optB86b-vdW run on hexagonal Zr3Hf3GeSi2 (P-62m, No. 189) finished: density of electronic states g(E) within roughly 0.2 eV on either side of the Fermi level = 0.595 states/eV per atom
BEEF-vdW run on tetragonal AgCu2Cl4 (P-42m, No. 111), under 1 GPa finished: density of electronic states g(E) within roughly 0.2 eV on either side of the Fermi level = 1.221 states/eV per atom
HSE06 run on orthorhombic Ca3PbH2 (Cmcm, No. 63) finished: volume = 22.4 Å³ per atom [experiment: volume 22.45 Å³/atom (296 K, diffraction)]
r2SCAN+D3(BJ) run on C11H12FIN4O3 (P1), at 2 GPa finished: lowest zone-center optical phonon frequency (negative if imaginary) = 52.19 cm-1
LDA run on triclinic SrMoW5S8 (P1, No. 1), under 5 GPa finished: density of electronic states g(E) within roughly 0.4 eV on either side of the Fermi level = 0.465 states/eV per atom
LDA run on CrSiO3 (Pmma), spins parallel (remark: doubtful: it relaxed to a cell whose proportions differ from the given one's by over 8%) finished: highest spin moment of any atom = 3.590 μB
rev-vdW-DF2 run on Pb3CdSe4 (Amm2) finished: calculated Eg (direct) = 0.666 eV
PBEsol0+SOC run on tetragonal Rb2TiWN4 (I-4, No. 82) (remark: doubtful: the cell is unstable against strain in DFT) finished: second-order elastic constant C11 = 124.9 GPa, second-order elastic constant C12 = 20.24 GPa, second-order elastic constant C13 = 43.95 GPa, second-order elastic constant C33 = 88.38 GPa, second-order elastic constant C44 = -3.81 GPa
r2SCAN run on orthorhombic Cu4InSn2Sb (Pmm2, No. 25) finished: formation energy per atom = 0.09 eV/atom
LDA run on KNp2S6 (Immm) finished: magnetic moment = 0.78 μB/atom
HSE06 run on hexagonal RbYbSe2 (P6_3/mmc, No. 194) (remark: 4f levels left out) finished: calculated bandgap = 2.89 eV
rev-vdW-DF2 run on trigonal WMo3S4Se2Te2 (P3m1, No. 156), P3m1-ordered, unlike-pair fraction 0% finished: volume = 20.3 Å³ per atom